Computed values

Crystal; Symmetry; System; Functional; Remark; Result; measured
TiAl2; I41/amd; Ni substituting for Al (next to 8 Al and 4 Ti), 1 in 16; DFT (LDA); -; density of states within about 0.4 eV of the Fermi energy 0.476 states/eV per atom; -
Mg-Ag-In compound Mg₉AgIn₂; P4/mmm; Hg_In, 1 in 8; DFT-PBEsol; -; density of states within about 0.4 eV of the Fermi energy 0.413 states/eV per atom; -
nickel gallium arsenide (Ni₇GaAs₂); I4/mmm; (100) slab, 5.4 Å film; DFT-r2SCAN; doubtful: the cells may differ in a second way, such as a distortion that only some of them made, so their differences needn't come from the stated change; density of states within about 0.2 eV of the Fermi energy 0.715 states/eV per atom; -
cesium sodium manganese hydride (Cs₂NaMnH₆); P-3m1; (11-20) slab, 9.3 Å film; r²SCAN+rVV10; -; E_surf 0.33 J/m²; -
silver mercury gallium selenide (AgHg₂GaSe₄); I-42m; V_Hg×, 32-atom cell, from the pure elements; BEEF-vdW; doubtful: it includes the strain energy of another functional's geometry; defect formation enthalpy ΔH_f 0.91 eV; -
BiSbS4; Cm; -; HSE06+D3; -; V/N 24.1 Å3/atom; -
HfSnSSe3; -; neutral Se vacancy (site 2 of 3) in a sheet, 24-atom cell; DFT-HSE06; -; CBM depth below vacuum 4.81 eV; -
A15 Ti₃Pd; -; Au_Pd, 1 in 8; PET-OMAD-S (machine-learned potential); -; energy of substitution -0.14 eV; -
sodium barium ruthenium oxide (NaBa₃Ru₂O₉); P-3m1; Cs_Ba (site 1 of 2), 1 in 6; PBEsol+DMFT; -; "max. long-lived d moment (PM state) 1.692 μB; instantaneous d-shell moment (maximum over sites) 2.238 μB"; -
MoPt3; Pmmm; -; MS-B86bl; -; "density of states within about 0.2 eV of the Fermi energy 0.692 states/eV per atom; avg. Fermi velocity v_F 5.510 10⁵ m/s"; -
ordered LiBr₀.₅I₀.₅; I-42d; -; DFT-r2SCAN; -; V/N 28.8 Å3/atom; -
hafnium zirconium tin oxide (HfZr₂SnO₈); P-42m; -; AM05; doubtful; directional harmonic mean hole mass ⟨1/m_h*⟩⁻¹ 1.835 m_0; -
antiperovskite Ca₃SnO; -; -; DFT-r2SCAN; -; "lattice parameter along the a axis 4.827 Å; volumetric mass density 3.764 g/cm³; average nearest-neighbour interatomic distance 2.614 Å; average bond length from Sn to its 12 closest atoms 3.413 Å"; a = 4.827 Å (single crystal, 295 K, single-crystal X-ray diffraction)
CaHf2Ir2; I4/mmm; Zr substituting for Hf, 1 in 10; DFT-r2SCAN; -; "lattice parameter along the a axis 4.451 Å; unit-cell edge length c 11.10 Å; mean dopant–neighbour distance over the 4 closest atoms 2.685 Å; lattice volume change on a per-atom basis 0.215 %"; -
barium titanium nickel arsenide (BaTiNiAs₂); -; (100) thin film, about 12 Å thick, with Zr for the outermost Ti; DFT-r2SCAN; -; net spin moment 0.10 Bohr magnetons per atom; -
TiMo5Ir2; P-4m2; neutral Ir vacancy, 32-atom cell; DFT-PBEsol; -; density of states within about 0.4 eV of the Fermi energy 0.990 states/eV per atom; -
yttrium lead carbide (Y₃PbC); Pm-3m; -; DFT (LDA); -; density of states within about 0.4 eV of the Fermi energy 0.449 states/eV per atom; -
Ta-Mo compound Ta₃Mo; I4/mmm; (100) slab, 6.9 Å film; r²SCAN+SOC; -; calculated energy band gap 0.00 eV; -
InTeH; P1; Ge substituting for In (site 2 of 2), 1 in 8; DFT (LDA); -; "calculated largest eigenvalue gap in the neighborhood of the Fermi level 0.259 eV; calculated HOMO-LUMO gap 0.000 eV"; -
Au-Sn-Bi compound Au₃SnBi₂; Fmmm; -; DFT-r2SCAN; -; "lattice parameter along the a axis 5.831 Å; cell parameter along the b axis 5.821 Å; unit-cell edge length c 17.52 Å; volumetric mass density 12.59 g/cm³; average nearest-neighbour interatomic distance 2.872 Å; average bond length from Bi to its 6 closest atoms 2.927 Å"; -
tantalum molybdenum nitride (TaMo₄N₅); Amm2; Nᵢ×, 50-atom cell; DFT-PBEsol; -; density of states within about 0.4 eV of the Fermi energy 0.462 states/eV per atom; -
Ba-Mg-Au-Ag compound BaMg₂AuAg; I4mm; Sr_Ba, 1 in 5; r²SCAN+SOC; doubtful: it includes the strain energy of another functional's geometry; energy of substitution -0.04 eV; -
Ag2 Ge1 In2 O6; C2/m; -; DFT (LDA); doubtful: it includes the strain energy of another functional's geometry; formation enthalpy -1.40 eV atom⁻¹; -
Mg2Cd3S4Te; I-4m2; -; SCAN+rVV10; doubtful: it includes the strain energy of another functional's geometry; formation enthalpy -1.05 eV atom⁻¹; -